DFT results

At the PET-MAD-S 1.6 (machine-learned potential) level, Sn2GeSeTe2 [P-3m1] shows a V/N of 28.8 A^3/atom.
At the DFT-PBE level, NiCo7P4 [Pm] shows a V/N of 10.7 A^3/atom.
At the DFT-PBE level, ordered Ge0.5Si0.5N [Ima2] (external pressure of 2.5 GPa) shows a V/N of 11.5 A^3/atom.
According to DFT-PBE, NaLiAl2O4 [Pc] has a V/N of 11.7 A^3/atom.
At the DFT (LDA) level, ordered Hf0.25Zr0.75Se2 [P-3m1] (+1% (0001) biaxial strain) shows a V/N of 24.0 A^3/atom.
At the DFT-PBE level, NiAgCu2In2 [P-6m2] (at 1.5 GPa) shows a V/N of 16.1 A^3/atom.
According to DFT (LDA), YScGa2N4 [Cm] has a V/N of 11.2 A^3/atom.
According to DFT (LDA), willemite-II Si3N4 [I-43d] (-1% [111] uniaxial strain) has a V/N of 9.4 A^3/atom. When unstrained Si3N4 (P63/m) is measured, the volume is 10.39 Å³/atom (150 K, diffraction).
According to DFT-PBE, ordered InP0.5As0.5 [P-4m2] has a V/N of 27.9 A^3/atom.
According to PBE+D3(BJ), Ga2B2N3P [P3m1] has a V/N of 11.5 A^3/atom.
According to SevenNet-l3i5 (machine-learned potential), ordered Sn0.75Ge0.25O2 [Immm] has a V/N of 11.9 A^3/atom.
According to DFT-PBE, In3Ag3Li2 [Cm] has a V/N of 19.3 A^3/atom.
According to GFN1-xTB (tight binding), AlGa5As6 [Cm] (-1% (001) biaxial strain) has a V/N of 23.3 A^3/atom.
According to DFT-PBEsol, TaVSe5 [Cmcm] (at 6 GPa) has a V/N of 25.7 A^3/atom.
At the DFT-PBEsol level, GaB3As2Sb2 [P3m1] shows a V/N of 17.9 A^3/atom.
According to rev-vdW-DF2, ordered Hf0.5Zr0.5S2 [C2/m] has a V/N of 22.2 A^3/atom.